As measured, LaAlO3 (R-3c) has a band gap of 5.6 eV (single crystal, optical measurement). Calculations on cubic LaAlO3 (Pm-3m, No. 221) with DFT (PBEsol) yield a calculated minimum vertical band gap of 3.535 eV. Calculations on cubic CuZrF6 with r2SCAN+D3(BJ) yield a net spin moment of 0.1 μB/atom. Calculations on orthorhombic GeH2ClI (Pna21, No. 33) (at p = 4 GPa) with HSE06+D3 yield an average volume per atom of 19 Å³/atom. With rev-vdW-DF2, we obtain for Ga4TeSe3 (P63mc) (+0.5% uniaxial strain along [1-100]) an effective mass of electrons of 0.07 m₀. Calculations on monoclinic C14H24N2NiO15P4 (C2/c, No. 15) (biaxial ε_∥ = +1%, (001) plane) with N12-SX yield a net spin moment of 0.0 μB/atom. With HSEsol, we obtain for monoclinic ordered Mo0.75W0.25O3 (Cm, No. 8) (+3% biaxial (001) strain at constant perpendicular cell length) a calculated bandgap energy of 3.3 eV. With GFN1-xTB (tight binding), we obtain for Ga7NP3As3 (R3m) (at 4.5 GPa) an average volume per atom of 20 Å³/atom. With hybrid DFT (HSE06), we obtain for triclinic AgAlClBr3 (P1, No. 1) a ΔE_f of -1.2 eV/atom.